First-principles data

[rVV10] Zr2SnS6 in C2/m: mean atomic volume = 23.5 Å³ per atom
[PBEsol] Hf3SnO8 in C2/m, #12: mean atomic volume = 12.4 Å³ per atom
[r2SCAN+SOC] K4Pt2SeS3 in C2, #5: mean atomic volume = 24.9 Å³ per atom
[r2SCAN+rVV10] Cu3Sn in I4/mmm, #139: mean atomic volume = 13.8 Å³ per atom [observed: Cu3Sn (Cmcm): volume 14.28 Å³/atom (293 K, diffraction)]
[PBEsol] Cs2Li2MgZnS4 in C222: mean atomic volume = 23.1 Å³ per atom
[PBEsol] CsRb2InCl4 in P2/m, #10: mean atomic volume = 35.4 Å³ per atom
[r2SCAN] NaLiBe2As2 in P-3m1, #164: mean atomic volume = 17.2 Å³ per atom
[TM] CaScZn4 in Pmmm, #47: mean atomic volume = 18.2 Å³ per atom